SnN₂ in Pa3̄ by DFT (r2SCAN) (remark: without LO-TO splitting) -> top zone-centre optical mode 880 1/cm
CaTe₂O₅ in Pbcn by DFT (r2SCAN) (remark: without LO-TO splitting) -> top zone-centre optical mode 813 1/cm
ScHf₄N₅ in I4/m by DFT (r2SCAN) (remark: without LO-TO splitting) -> top zone-centre optical mode 530 1/cm
CaAg₂GeF₈ in P2/m by DFT (r2SCAN) (remark: has imaginary modes; without LO-TO splitting) -> top zone-centre optical mode 614 1/cm
YAlWO6 in P-31c by DFT (r2SCAN) (remark: without LO-TO splitting) -> top zone-centre optical mode 826 1/cm
PdAs₂O₆ in Pmna by DFT (r2SCAN) (remark: without LO-TO splitting) -> top zone-centre optical mode 900 1/cm
RbHB₂P₂O₉ in P2₁/c by DFT (r2SCAN) (remark: without LO-TO splitting) -> top zone-centre optical mode 2144 1/cm
C₁₂H₁₀MnN₂O₆ in C2/c by r2SCAN+rVV10 (remark: without LO-TO splitting) -> top zone-centre optical mode 3459 1/cm
SnNSe in P21/c by r2SCAN+rVV10 (remark: has imaginary modes; without LO-TO splitting) -> top zone-centre optical mode 2380 1/cm
CuMgAs₂O₇ in P2₁/c by DFT (r2SCAN) (remark: without LO-TO splitting) -> top zone-centre optical mode 963 1/cm
Ca₆Sn₂NH in Fm3̄m by DFT (r2SCAN) (remark: without LO-TO splitting) -> top zone-centre optical mode 726 1/cm
Sr₃SiO₅ in P4/ncc by DFT (r2SCAN) (remark: without LO-TO splitting) -> top zone-centre optical mode 993 1/cm
NiPtF₆ in R3̄ by PBEsol+U (remark: without LO-TO splitting) -> top zone-centre optical mode 610 1/cm
Ti₂VO₂(PO₄)₂ in P2₁/c by r2SCAN+U (remark: without LO-TO splitting) -> top zone-centre optical mode 1112 1/cm
Hg(HF)₂(AsF₆)₂ in P1̄ by r2SCAN+rVV10 (remark: without LO-TO splitting) -> top zone-centre optical mode 3341 1/cm
CaTa₂O₆ in P3̄1m by DFT (r2SCAN) (remark: has imaginary modes; without LO-TO splitting) -> top zone-centre optical mode 760 1/cm
LaPS in Pnma by DFT (r2SCAN) (remark: without LO-TO splitting) -> top zone-centre optical mode 367 1/cm
BaCaZnSe₃ in Cmcm by r2SCAN+rVV10 (remark: without LO-TO splitting) -> top zone-centre optical mode 250 1/cm
NiAl₂O₄ in Imma by r2SCAN+U (remark: has imaginary modes; without LO-TO splitting) -> top zone-centre optical mode 781 1/cm; vs experiment: NiAl2O4 (alloy, Fd-3m): highest zone-centre phonon 748 cm⁻¹ (nanostructure, Raman)
Ca₄PNSe in Cmcm by DFT (r2SCAN) (remark: has imaginary modes; without LO-TO splitting) -> top zone-centre optical mode 533 1/cm
Ba2CrO4 in Pnma by r2SCAN+U (remark: has imaginary modes; without LO-TO splitting) -> top zone-centre optical mode 777 1/cm
Pb₆LaO₇Cl in C2/m by r2SCAN+rVV10 (remark: without LO-TO splitting) -> top zone-centre optical mode 555 1/cm
InRhF₆ in R3̄ by DFT (r2SCAN) (remark: without LO-TO splitting) -> top zone-centre optical mode 603 1/cm
AuCrSnSe₃ in Cmcm by DFT (r2SCAN) (remark: without LO-TO splitting) -> top zone-centre optical mode 258 1/cm
Heusler Co₂VGa by DFT (r2SCAN) (remark: without LO-TO splitting) -> top zone-centre optical mode 246 1/cm
Sn₂(PO₄)Cl in Ama2 by DFT (r2SCAN) (remark: without LO-TO splitting) -> top zone-centre optical mode 1115 1/cm
ScSeS in C2/m by DFT (r2SCAN) (remark: without LO-TO splitting) -> top zone-centre optical mode 312 1/cm
BaZr2O5 in C2/m by DFT (r2SCAN) (remark: without LO-TO splitting) -> top zone-centre optical mode 779 1/cm
Ca3Ni7B2 in R-3m by DFT (r2SCAN) (remark: without LO-TO splitting) -> top zone-centre optical mode 618 1/cm
La₄As₂O₃S₆ in Iba2 by DFT (r2SCAN) (remark: without LO-TO splitting) -> top zone-centre optical mode 496 1/cm
Fe2MnAl in I4mm by DFT (r2SCAN) (remark: without LO-TO splitting) -> top zone-centre optical mode 360 1/cm
Y₆RuO₁₂ in R3̄ by DFT (r2SCAN) (remark: without LO-TO splitting) -> top zone-centre optical mode 677 1/cm